First-principles data

| Crystal | Symmetry | System | Theory | Remark | Result | expt. |
|---|---|---|---|---|---|---|
| V2Cr4Ga3N3 | Cmcm | - | DFT-r2SCAN | - | mass per unit volume 6.66 g/cc; energy relative to competing phases 60 meV per atom; cohesive energy of the solid 4.45 eV atom⁻¹; electronic density of states at the Fermi level N(EF) 0.41 per eV per atom | - |
| As₃ReSc | Pnma, no. 62 | no spin | r2SCAN+rVV10 | - | volume 18.0 Å3/atom | - |
| Ag₂Cl₃Li | P-3m1, no. 164 | - | DFT-r2SCAN | - | shear modulus of elasticity 11 GPa; E-modulus 30 GPa | - |
| AcGa₃Zr₅ | Immm, no. 71 | - | DFT-r2SCAN | - | mass per unit volume 7.23 g/cc; energy relative to competing phases 133 meV per atom; cohesive energy of the solid 4.89 eV atom⁻¹ | - |
| CrO₆SbY | P-31c, no. 163 | - | r2SCAN+U | - | mass per unit volume 5.42 g/cc; energy relative to competing phases 51 meV per atom | - |
| SrLa2ZnO5 | Pnma | - | DFT-r2SCAN | - | mass per unit volume 6.08 g/cc; energy relative to competing phases 78 meV per atom; cohesive energy of the solid 5.81 eV atom⁻¹ | - |
| CCl₃Cs₄NO | I4mm, no. 107 | (312) slab | DFT-r2SCAN | - | surface energy 0.15 J/m^2 | - |
| VCrC | P4/nmm | - | DFT-r2SCAN | - | E_f -0.34 eV atom⁻¹ | - |
| AlLaO₅Zr | C2/c, no. 15 | - | DFT-r2SCAN | - | volume 13.7 Å3/atom | - |
| baddeleyite-type HfO₂ | - | - | DFT-r2SCAN | - | E_f -3.80 eV atom⁻¹ | formation enthalpy = -1145 kJ/mol, or -3.955 eV/atom (298 K, Barin thermochemical tables) |
| As₂Se₇Si | P1, no. 1 | - | r2SCAN+rVV10 | - | mass per unit volume 4.18 g/cc; energy relative to competing phases 35 meV per atom; cohesive energy of the solid 3.17 eV atom⁻¹ | - |
| Cu4ZrO4 | P2/c | - | DFT-r2SCAN | - | mass per unit volume 5.45 g/cc; energy relative to competing phases 121 meV per atom; cohesive energy of the solid 5.09 eV atom⁻¹ | - |
| AuPdPt₂ | P2/m, no. 10 | - | DFT-r2SCAN | - | E_f -0.01 eV atom⁻¹ | - |
| Ta₂ZnZr | P4/nmm, no. 129 | - | DFT-r2SCAN | - | net magnetic moment μ 0.00 μB per atom | - |
| RhVS4 | P-3m1 | - | r2SCAN+rVV10 | the magnetic order is undecided | net magnetic moment μ 0.08 μB per atom | - |
| BGaMn | Pnma, no. 62 | - | DFT-r2SCAN | - | volume 10.8 Å3/atom | - |
| Ga₄Mg₇ | P-6m2, no. 187 | (11-21) slab | DFT-r2SCAN | - | surface energy 0.80 J/m^2 | - |
| CaO₄S | R3m, no. 160 | - | DFT-r2SCAN | - | volume 17.2 Å3/atom | CaO4S (Cmcm): volume = 12.73 Å³/atom (diffraction) |
| BiCoLa₂N₃Ti | P4/nmm, no. 129 | - | DFT-PBEsol | - | mass per unit volume 8.03 g/cc; energy relative to competing phases -8 meV per atom; electronic density of states at the Fermi level N(EF) 0.31 per eV per atom | - |
| Fe₂MnPd | P4/nmm, no. 129 | - | DFT-r2SCAN | - | largest local moment 4.15 μ_B; Js 1.28 T; magnitude of the spin polarisation P at the Fermi energy 52 %; E(lowest non-FM order) − E(FM) -51 meV per magnetic atom | - |
| Si₃Ti₂Y₂ | C2/c, no. 15 | - | DFT-r2SCAN | - | mass per unit volume 4.44 g/cc; energy relative to competing phases 21 meV per atom; cohesive energy of the solid 5.34 eV atom⁻¹; electronic density of states at the Fermi level N(EF) 0.61 per eV per atom | - |
| CaGe₂O₆Sr | Pmn2₁, no. 31 | - | DFT-r2SCAN | - | net magnetic moment μ 0.00 μB per atom | - |
| GeHgSb₂ | I-42d, no. 122 | (112) slab | r2SCAN+rVV10 | - | surface energy 0.48 J/m^2 | - |
| Cu₃NbO₄ | I23, no. 197 | - | DFT-r2SCAN | - | volume 13.3 Å3/atom | - |
| Al₅Os₈Re₂Ta₅ | I4/mmm, no. 139 | - | DFT-r2SCAN | - | net magnetic moment μ 0.00 μB per atom | - |
| BeLaRuZn | Pmma, no. 51 | - | r2SCAN+rVV10 | - | net magnetic moment μ 0.00 μB per atom | - |
| BeO₆V₂ | P3₂12, no. 153 | - | DFT-HSE06 | - | computed min. direct gap 3.95 eV; mass per unit volume 2.48 g/cc; energy relative to competing phases 19 meV per atom | - |
| AlCHf | P3, no. 143 | - | DFT-PBEsol | - | mass per unit volume 8.75 g/cc; electronic density of states at the Fermi level N(EF) 0.12 per eV per atom | - |
| Er₆Mn₅O₁₈ | P2₁/c, no. 14 | - | r2SCAN+U | - | E_f -3.07 eV atom⁻¹ | - |
| Ir₅Sc₂Ta₃ | P2₁/m, no. 11 | - | DFT-r2SCAN | - | volume 16.3 Å3/atom | - |
| CoMo₄W₃ | Im-3m, no. 229 | - | DFT-r2SCAN | - | bulk modulus K 276 GPa | - |
| CaNbO3 | Pnma | - | DFT-r2SCAN | - | volume 12.2 Å3/atom | - |